Simulation summary

Q: What does DFT-LDA give for CoNi (R-3m, No. 166)?
A: The magnetic moment is 1.1 μB per atom.
In the lab, CoNi (alloy, Fm-3m) shows a saturation moment per atom of 1.235 μB (magnetic induction).